DFT results

Formula & Symmetry & Case & Theory & Remark & Calculated band gap [eV] & observed \\
\hline
Pt₃PdFe₃ & R3, No. 146 & - & DFT-PBE & - & 0.00 & - \\
PtSe₂ & - & ultrathin sheet, +1% uniaxial strain in its plane, at right angles to a shortest lattice vector, other dimensions held & HSEsol & - & 1.88 & - \\
CdSnO2 & P4mm & - & PBE0@PBE & - & 1.70 & - \\
ordered Mg₀.₅Zn₀.₅Al₂O₄ & F4̄3m, No. 216 & - & PBE0@PBE & - & 7.12 & - \\
TiHf₂C₂N & I4mm, No. 107 & -1.5% uniaxial strain along [110] & DFT-PBEsol & - & 0.00 & - \\
orthorhombic GeS & - & - & r²SCAN+rVV10 & - & 1.26 & band gap 1.59 eV (single crystal, room-temperature absorption) \\
NiAgCu2 & I-4m2 & - & SCAN & - & 0.00 & - \\
moissanite-6H (SiC) & - & - & DFT (LDA) & - & 1.98 & band gap 2.9 eV (6H, 300 K, indirect) \\
GdRh3B & Pm-3m & -2.4% uniaxial strain along [001] & DFT (r2SCAN) & - & 0.00 & unstrained GdRh3B (Pm-3m): band gap 0 eV (metallic, no gap) \\
ScB₃N₄ & Pmm2, No. 25 & - & vdW-DF & - & 0.00 & - \\
double perovskite Ba₂CaTeO₆ & - & - & PBE0@PBE & - & 5.84 & - \\
Ti₂MoMn & P2/m, No. 10 & - & DFT-PBE & - & 0.00 & - \\
AlSb & - & -1% uniaxial strain along [111] & hybrid DFT (HSE06) & doubtful: the k-points may have missed a band edge, or a crossing of bands & 1.67 & unstrained AlSb (zincblende, F-43m): band gap 1.65 eV \\
hexagonal close-packed Os & - & - & DFT-PBEsol & - & 0.00 & band gap 0 eV (a metal, no gap) \\
PdWS₂Se₂ & Cm, No. 8 & - & rVV10 & - & 0.00 & - \\
KAuMnS₂ & I4̄m2, No. 119 & - & PW91 & not the ground state & 0.49 & - \\
PbGe₅ & P3m1, No. 156 & - & DFT (LDA) & - & 0.00 & - \\
SnSe & - & ultrathin sheet, +1% biaxial strain in its plane & GLLB-SC & doubtful: the k-points may have missed a band edge, or a crossing of bands & 1.56 & - \\
B2 IrAl & Pm3̄m, No. 221 & at 3 GPa & DFT-PBEsol & - & 0.00 & - \\
Bi₂Te₃ & - & ultrathin sheet & HSE06@PBE & - & 1.36 & - \\
SnSi₂C₃ & P3m1, No. 156 & - & HSE06+D3(BJ) & - & 1.51 & - \\
KLaSiS₄ & P2₁/m, No. 11 & -1.2% biaxial strain in the (001) plane & HSE06@PBE & - & 3.70 & - \\
La3Ti2N3O4 & I-4m2 & - & DFT-PBE & - & 1.00 & - \\
Ag₄VO₄ & I4̄, No. 82 & +1% biaxial strain in the (100) plane & optB88-vdW & - & 0.00 & - \\
Hf2TaNbN4 & P3m1 & P3m1 order with 20% unlike pairs & BLYP & - & 0.00 & - \\
ordered RuGe₀.₇₅Sn₀.₂₅ & R3, No. 146 & +0.8% biaxial strain in the (0001) plane & r²SCAN+rVV10 & doubtful: the gap is so narrow that the bands may be crossed or inverted & 0.09 & - \\
clinoenstatite (MgSiO3) & P21/c & +1.6% biaxial strain in the (010) plane & HSEsol & - & 6.49 & unstrained MgSiO3 (enstatite, Pbca): band gap 8.8 eV (300 K, normal-incidence specular reflectance) \\
ordered Sc₀.₂₅In₀.₃₇₅Al₀.₃₇₅N & Cmm2, No. 35 & - & hybrid DFT (HSE06) & - & 2.63 & - \\
Li₂PdAg & Fm3̄m, No. 225 & - & DFT (r2SCAN) & - & 0.00 & - \\
Mg₃Zn₂CdO₆ & P31m, No. 157 & - & HSEsol & - & 2.87 & - \\
TaSe₄ & P4/mcc, No. 124 & - & WC & - & 0.00 & - \\
ordered AgTa₀.₅Nb₀.₅O₃ & C2, No. 5 & - & DFT-PBE & - & 1.55 & - \\